How well do first-principles methods describe BaMnFeF7 (P21/c)?

Volume: expt.: 13.90 Å³/atom (diffraction) | calculated: r2SCAN+U 13.83 Å³/atom